Computed values

zinc-blende GaP (F-43m)
functional: DFT (r2SCAN)
remark: doubtful: it includes the strain energy of another functional's geometry
E$_{f}$: -0.51 eV atom⁻¹
measured: formation enthalpy = -103.2 kJ/mol (298 K, tin solution calorimetry)

tetragonal MgSnSe$_{2}$ (P4/nmm, No. 129)
functional: MACE-MPA-0 (machine-learned potential)
remark: doubtful: it includes the strain energy of another functional's geometry
E$_{f}$: -0.61 eV atom⁻¹